## BaCu2SnS4 [P3121]
DFT-r2SCAN results
volume: 23.1 Å^3/atom

## triclinic BaF7P [P-1]
DFT-r2SCAN results
volume: 13.4 Å^3/atom

## monoclinic InKO [C2/m]
r2SCAN+rVV10 results
volume: 22.2 Å^3/atom

## hexagonal Si2Ta
DFT-r2SCAN results
volume: 14.4 Å^3/atom
measured: volume 14.47 Å³/atom (diffraction)

## ZnInAlF6 [Imma]
DFT-r2SCAN results
volume: 14.1 Å^3/atom

## cubic NdTe [Fm-3m]
r2SCAN+rVV10 results
volume: 31.7 Å^3/atom
measured: volume 30.99 Å³/atom (diffraction)

## Zr2Pt2InBi [I-42d]
DFT-r2SCAN results
volume: 22.3 Å^3/atom

## tetragonal RhTi2 [I4/mmm]
DFT-r2SCAN results
volume: 15.2 Å^3/atom

## triclinic CoDy2O14S2Te2 [P-1]
r2SCAN+U results
volume: 13.6 Å^3/atom

## monoclinic MgO6V2 [C2/c]
DFT-r2SCAN results
volume: 13.5 Å^3/atom
measured: MgO6V2 (C2/m): volume 11.28 Å³/atom (diffraction)

## RbLi2Ga2(BO3)3 [P2/c]
DFT-r2SCAN results
volume: 11.7 Å^3/atom
measured: volume 11.69 Å³/atom (296 K, diffraction)

## orthorhombic Ba3S5Si [Pnma]
r2SCAN+rVV10 results
volume: 26.9 Å^3/atom
measured: volume 27.44 Å³/atom (diffraction)

## hexagonal Ge3NbO9Rb [P-6c2]
DFT-r2SCAN results
volume: 15.8 Å^3/atom
measured: volume 15.52 Å³/atom (diffraction)

## monoclinic F7ScSr2 [P2_1/c]
DFT-r2SCAN results
volume: 13.6 Å^3/atom

## cubic Cr4GaNiS8 [F-43m]
DFT-r2SCAN results
volume: 17.3 Å^3/atom

## 6R-I2Pb
r2SCAN+rVV10 results
volume: 42.6 Å^3/atom
measured: volume 41.84 Å³/atom (diffraction)